{"formula": "enargite-type Cu₃PSe₄", "xc": "HSE06", "theoretical VBM–CBM gap [eV]": 1.07, "measured": "band gap = 1.35 eV (optical band gap)"}
{"formula": "BaN₂Ti", "sg": "P4/nmm", "xc": "HSE06", "theoretical VBM–CBM gap [eV]": 1.72}
{"formula": "B₆BaKSe", "sg": "C222₁", "xc": "r2SCAN", "theoretical VBM–CBM gap [eV]": 0.57}
{"formula": "TlAuS2", "sg": "Imma", "xc": "HSE06", "theoretical VBM–CBM gap [eV]": 0.64}
{"formula": "Lu₂Te₃", "sg": "C2/m", "xc": "r²SCAN+D4", "theoretical VBM–CBM gap [eV]": 1.00}
{"formula": "MgS₂Zn", "sg": "F4̄3m", "xc": "HSE06", "theoretical VBM–CBM gap [eV]": 3.60}
{"formula": "N₂₀Y₉Zr₁₀", "sg": "R3̄m", "xc": "r2SCAN", "theoretical VBM–CBM gap [eV]": 0.00}
{"formula": "In₂N₆W₃", "sg": "P6₃22", "xc": "HSE06", "theoretical VBM–CBM gap [eV]": 0.00}
{"formula": "gamma-BiB3O6", "sg": "P21/c", "xc": "r²SCAN+rVV10", "theoretical VBM–CBM gap [eV]": 3.80, "measured": "BiB3O6 (C2): band gap = 4.55 eV (single crystal)"}
{"formula": "Ga₅NaS₈", "sg": "Cmc2₁", "xc": "HSE06", "theoretical VBM–CBM gap [eV]": 2.56}
{"formula": "Ga₂P₄SiZn", "sg": "I4̄2m", "xc": "r2SCAN", "theoretical VBM–CBM gap [eV]": 1.73}
{"formula": "O₃Sb₂", "sg": "P2₁/c", "xc": "HSE06", "theoretical VBM–CBM gap [eV]": 3.83, "measured": "O3Sb2 (senarmontite, Fd-3m): band gap = 4.2 eV"}
{"formula": "YBi3O6", "sg": "I-42m", "xc": "HSE06", "theoretical VBM–CBM gap [eV]": 3.44}
{"formula": "AsCsF₆", "sg": "R3̄", "xc": "r2SCAN", "theoretical VBM–CBM gap [eV]": 6.61}
{"formula": "CsScSe₂", "sg": "P6₃/mmc", "xc": "HSE06", "theoretical VBM–CBM gap [eV]": 2.28}
{"formula": "In₂O₄W", "sg": "P2₁2₁2₁", "xc": "HSE06", "theoretical VBM–CBM gap [eV]": 2.70}
{"formula": "Mn₂O₆Sn", "sg": "P3̄1m", "xc": "r²SCAN+rVV10", "theoretical VBM–CBM gap [eV]": 1.78}
{"formula": "Ag₃PS₄", "sg": "Pmn2₁", "xc": "HSE06", "theoretical VBM–CBM gap [eV]": 2.21, "measured": "band gap = 2.43 eV (powder, diffuse reflectance)"}
{"formula": "LaS₃Sc", "sg": "Pnma", "xc": "evGW0", "theoretical VBM–CBM gap [eV]": 3.79}
{"formula": "KYNb6Cl18", "sg": "R3", "xc": "G0W0 with spin-orbit coupling", "theoretical VBM–CBM gap [eV]": 2.20}
{"formula": "La4V3O12(PO4)", "sg": "P1", "xc": "r2SCAN", "theoretical VBM–CBM gap [eV]": 3.79}
{"formula": "O₄SiV₂", "sg": "Pmma", "xc": "r2SCAN", "theoretical VBM–CBM gap [eV]": 1.24}
{"formula": "Be6BN4", "sg": "R3m", "xc": "HSE06", "theoretical VBM–CBM gap [eV]": 0.95}
{"formula": "K2LaTh5O11N", "sg": "P21/m", "xc": "HSE06", "theoretical VBM–CBM gap [eV]": 3.94}
{"formula": "CsSi₂Ta₈Te₈", "sg": "P422", "xc": "r²SCAN+rVV10", "theoretical VBM–CBM gap [eV]": 0.00}
{"formula": "LiO₆Sr₂Tc", "sg": "I4/m", "xc": "DD-r²SCANH with spin-orbit coupling", "theoretical VBM–CBM gap [eV]": 2.74}
{"formula": "Bi₂Na₃O₆", "sg": "C2", "xc": "HSE06", "theoretical VBM–CBM gap [eV]": 1.28}
{"formula": "CdCu₂Mg₃Rh₂Sb₄", "sg": "Pm", "xc": "HSE06", "theoretical VBM–CBM gap [eV]": 0.00}
{"formula": "AlReSi", "sg": "I4mm", "xc": "HSE06", "theoretical VBM–CBM gap [eV]": 0.79}
{"formula": "AlMgN₄TaW", "sg": "Pmn2₁", "xc": "DD-r²SCANH with spin-orbit coupling", "theoretical VBM–CBM gap [eV]": 1.34}
{"formula": "CdPdSn2O6", "sg": "Cmmm", "xc": "HSE06", "theoretical VBM–CBM gap [eV]": 1.32}
{"formula": "LaMgOP", "sg": "P4/nmm", "xc": "HSE06", "theoretical VBM–CBM gap [eV]": 2.27}